Pb1 Sc3 in I4/mmm | DFT-r2SCAN | largest site-resolved magnetic moment: 0.41 μB | magnetisation μ0M: 0.00 T | magnitude of the spin polarization at the Fermi level: 0.00 % | energy advantage of parallel spin alignment over the best alternative arrangement: -14 meV per magnetic atom
In2 Li2 S6 Si1 in Cc | DFT-HSE06 | calculated band gap: 3.26 eV [measured: band gap = 3.61 eV (powder)]
Pd1 Ti1 Zr1 in Amm2 | r²SCAN+rVV10 | incompressibility: 138 GPa
B8 O23 Sb8 Se1 Sr24 in Amm2 | r²SCANh | cell volume per atom: 21.6 Å³/atom
Sb3 Ti4 in I-43d, (110)-oriented surface | DFT-r2SCAN | work function Φ: 3.62 eV
Bi1 Br3 Sr3 in Pm-3m | DFT-HSE06 | calculated minimum vertical gap between the valence and conduction bands: 2.18 eV | calculated electronic band gap Eg with SOC included: 1.67 eV
Ag2SnTeS2 in Cmc21, neutral Ag vacancy | r²SCAN+rVV10 | change in total cell magnetization due to one vacancy: 0.00 μB
Ti2CrRh in P4/mmm | DFT-r2SCAN | mass density: 7.24 g/cc | decomposition energy (negative if stable): 30 meV/atom | cohesive energy per atom: 5.03 eV per atom | density of states at the Fermi level: 0.49 per eV per atom